First-principles data

| Compound | Space group | Case | lab value | Functional | Remark | Result |
|---|---|---|---|---|---|---|
| B1 indium nitride | - | - | InN (P63mc): volume 15.39 Å³/atom (diffraction) | MS-B86bl | - | V/N 12.9 Å3/atom |
| Sc2AgAsSe2 | I-4m2, No. 119 | - | - | optB86b-vdW | - | V/N 27.5 Å3/atom |
| SrAg2PbGe | Imm2 | - | - | AM05 | - | near-Fermi-level density of states (DOS, window half-width ≈ 0.2 eV) 0.323 states/eV per atom |
| GeSi6C | P3m1, No. 156 | constrained to the SnSi6C lattice | - | GGA-PBEsol | - | minimum optical phonon frequency ω_min at the Γ point (imaginary modes negative) 73.53 cm⁻¹ |
| MgAu5As | P4/mmm | on the lattice of MgPt5As | - | GGA-PBEsol | doubtful | near-Fermi-level density of states (DOS, window half-width ≈ 0.2 eV) 0.255 states/eV per atom |
| NbSrNO2 | P4mm, No. 99 | - | NbSrNO2 (phase not stated): band gap 1.8 eV | r²SCAN | - | calculated band gap 2.01 eV |
| ZrCo2Sc | Fm-3m, No. 225 | - | - | GGA-PBEsol | - | near-Fermi-level density of states (DOS, window half-width ≈ 0.2 eV) 0.648 states/eV per atom; ⟨vF⟩ 3.794 10⁵ m/s; spin polarisation near the Fermi level 17.83 %; maximum site-projected spin moment 0.703 μ_B |
| AlB4P5 | R3m, No. 160 | - | - | GFN1-xTB (tight binding) | - | V/N 13.7 Å3/atom |